Calculated properties

PBE run on CrN (I4/mmm), pressurized to 2.5 GPa (remark: doubtful) finished: mean density of states in a window of roughly ±0.4 eV centred on E_F = 0.545 states/eV per atom
LDA run on Mn3SnN (R-3m), pressurized to 4 GPa finished: mean density of states in a window of roughly ±0.4 eV centred on E_F = 0.930 states/eV per atom, maximum atom-resolved spin moment = 1.809 Bohr magnetons; vs experiment: Mn3SnN (Pm-3m) at ambient pressure: ordered moment = 2.5 μB (powder, for Mn, 250 K, neutron diffraction)
r²SCAN+rVV10 run on RbOs2O6 (Fd-3m) finished: mean density of states in a window of roughly ±0.4 eV centred on E_F = 0.590 states/eV per atom
r2SCAN run on Ti2W2AlC3 (P3m1), +1.5% biaxial strain in the (0001) plane, other dimensions held finished: mean density of states in a window of roughly ±0.4 eV centred on E_F = 0.289 states/eV per atom, energy difference ΔE with respect to the unstrained lattice = 9.290 meV atom⁻¹, average in-plane normal stress (+ tensile, − compressive) = 8.183 GPa
PBE run on Ti4Co7Ge6 (Im-3m), pressurized to 3 GPa finished: mean density of states in a window of roughly ±0.4 eV centred on E_F = 0.650 states/eV per atom
PBE run on VO (I4/mmm), at 2 GPa finished: mean density of states in a window of roughly ±0.4 eV centred on E_F = 0.570 states/eV per atom, maximum atom-resolved spin moment = 1.726 Bohr magnetons
LDA run on Al3B3N5P (Amm2) finished: mean density of states in a window of roughly ±0.4 eV centred on E_F = 0.115 states/eV per atom
PBEsol run on Co3NiSi8 (Pmmm), (001) in-plane biaxial strain of +3%, no out-of-plane cell relaxation (remark: doubtful: the average over energy may be far from the value at the Fermi level itself, and can even change the other way) finished: mean density of states in a window of roughly ±0.4 eV centred on E_F = 0.296 states/eV per atom
PBEsol run on CdNi3O4 (C2/m), +2.25% shear strain between [100] and [001] finished: mean density of states in a window of roughly ±0.4 eV centred on E_F = 0.353 states/eV per atom, maximum atom-resolved spin moment = 1.440 Bohr magnetons, energy difference ΔE with respect to the unstrained lattice = 0.300 meV atom⁻¹, τ = 0.477 GPa
PBE run on V2S5 (Pbam), pressurized to 10 GPa finished: mean density of states in a window of roughly ±0.4 eV centred on E_F = 0.562 states/eV per atom, spin polarization around the Fermi energy = 21.50 %, maximum atom-resolved spin moment = 0.856 Bohr magnetons
PBE+D3(BJ) run on RbAgF3 (Pm-3m), input structure: Cmmm, No. 65 finished: mean density of states in a window of roughly ±0.4 eV centred on E_F = 0.259 states/eV per atom
PBEsol run on Sb3O7F (Cmmm), biaxial ε_∥ = +1%, (010) plane finished: mean density of states in a window of roughly ±0.4 eV centred on E_F = 0.115 states/eV per atom